Computed values

Crystal & Symmetry & Case & measured & Functional & Remark & Result \\
\hline
RbF2 & I4/mmm & uniaxial strain ∥ [100]: +1% & - & r2SCAN meta-GGA & - & lattice parameter c 7.389 Å; volumetric mass density 3.643 g/cm3; mean nearest-neighbour (NN) spacing 2.216 Å; minimum distance from Rb to its nearest neighbors 2.711 Å; first-shell Rb bond distance (max.) 2.930 Å; average Poisson strain -0.303 % \\
Ti2Ru3P2 & R3m & - & - & GGA-PBEsol & doubtful & average electronic part of the relative permittivity 27.28; n_avg (long-wavelength limit, mean over directions) 5.223 \\
MoSnSSe3 & P3m1 & - & - & optB88-vdW & - & DOS within ~0.2 eV of EF 0.374 states/eV per atom \\
LuTi2Mn3 & P4/mmm & - & - & MACE-MPA-0 (machine-learned potential) & - & average volume per atom 15.4 Å3/atom \\
Hf2CrIn & P4/mmm & uniaxial strain ∥ [100]: +0.8% & - & rev-vdW-DF2 & - & average volume per atom 18.9 Å3/atom \\
TiF2Cl2 & P2/c & under 4.5 GPa & - & HSE12 & - & theoretical minimum direct band gap 4.350 eV \\
MgGaInSe2Te2 & C2 & - & - & r2SCAN meta-GGA & - & theoretical band-gap energy 1.64 eV \\
Zr2ZnAl3 & P63/mmc & - & - & r2SCAN meta-GGA & - & volumetric mass density 5.260 g/cm3; mean nearest-neighbour (NN) spacing 2.759 Å; lattice constant a 5.297 Å; lattice parameter c 8.541 Å; average Zr-site bond length (16 nearest neighbors) 3.125 Å \\
Ba2MgCdPt4In2 & C222 & - & - & rev-vdW-DF2 & - & formation energy from the elements -0.66 eV/atom \\
TeSe3O & P1 & (010) plane strained biaxially by +1% & - & HSE06 hybrid DFT & without LO-TO splitting & top zone-centre optical mode 752 cm⁻¹ \\
CuSi & Pm-3m & - & - & GGA-PBEsol & - & formation energy from the elements 0.25 eV/atom \\
monoclinic Cu2SiS3 & - & - & - & PBEsol+D3(BJ) & - & average volume per atom 16.8 Å3/atom \\
Ag2HgSiS4 & I-42m & - & - & r²SCAN+D3(BJ)-ATM+SOC & - & formation energy from the elements -0.47 eV/atom \\
In4BNP4 & R3m & same cell size and shape as Ga4BNP4 & - & optB88-vdW & - & DOS within ~0.2 eV of EF 0.045 states/eV per atom \\
Ag2In3 & P-3m1 & - & - & vdW-DF2 & - & average volume per atom 29.2 Å3/atom \\
Sc2IrNi3 & R-3m & - & - & AM05 & - & DOS within ~0.2 eV of EF 0.946 states/eV per atom \\
Sr2Hf3O8 & C2/m & under 4.5 GPa & - & GGA-PBEsol & - & lowest zone-center optical phonon frequency (negative if imaginary) 86.18 cm⁻¹; average electronic part of the relative permittivity 3.874; n_avg (long-wavelength limit, mean over directions) 1.968 \\
Ag2Ga2GeO6 & C2/m & under 9 GPa & - & GGA-PBEsol & - & lowest zone-center optical phonon frequency (negative if imaginary) 50.65 cm⁻¹ \\
Zn2Ga2Sn & P-3m1 & - & - & GGA-PBEsol & - & lowest zone-center optical phonon frequency (negative if imaginary) 64.62 cm⁻¹ \\
NbAu2 & Cmcm & - & - & GGA-PBEsol & - & DOS within ~0.2 eV of EF 0.539 states/eV per atom; G_Hill 63.53 GPa; E_VRH 172.3 GPa; Drude plasma energy ħω_p averaged over directions 3.518 eV; ρ × λ (directional average) 16.61 10⁻¹⁶ Ω m²; ν_VRH 0.356 \\
wurtzite GaN & P63mc & +6.75% shear strain between [1-100] and [11-20] & - & GGA-PBEsol & - & E_strain 17.61 meV/atom; shearing stress (τ) 7.334 GPa \\
MgCd3O4 & Pmmm & - & - & DFT-LDA & doubtful: it includes the strain energy of another functional's geometry & formation energy from the elements -1.76 eV/atom \\
CdIn2SiO6 & R-3 & - & - & GGA-PBEsol & - & theoretical minimum direct band gap 1.400 eV \\
hcp Al & P63/mmc & +1.6% uniaxial strain along [0001] & - & vdW-DF3-opt1 & - & lowest zone-center optical phonon frequency (negative if imaginary) 125.5 cm⁻¹ \\
FeAs2O & Pmc21 & -3.6% uniaxial strain along [100] & - & HSE06+D3(BJ) & - & theoretical band-gap energy 1.83 eV \\
NiSn & P6_3/mmc & uniaxial strain ∥ [0001]: +0.75% & unstrained NiSn (P63/mmc): volume = 18.18 Å³/atom (diffraction) & HSEsol & - & average volume per atom 16.4 Å3/atom \\
LiNbO3-type ZnPbO3 & - & - & - & TM & doubtful: the cell isn't fully relaxed & average volume per atom 12.4 Å3/atom \\
YRhC2 & Amm2 & - & - & OFR2 & - & DOS within ~0.2 eV of EF 0.202 states/eV per atom \\
Ag3SO4F & P-43m & at 8 GPa & - & PET-MAD-S 1.6 (machine-learned potential) & - & lowest zone-center optical phonon frequency (negative if imaginary) -43.21 cm⁻¹ \\
CaCuBiTe3 & P2_1/m & - & - & GGA-PBEsol & - & average Ca-site bond length (10 nearest neighbors) 3.303 Å \\
WRh4 & I4/mmm & - & - & MACE-MPA-0 (machine-learned potential) & without LO-TO splitting & top zone-centre optical mode 199 cm⁻¹ \\
Mg6Ga3SiGe2 & C2 & - & - & GGA-PBEsol & - & B0 58 GPa \\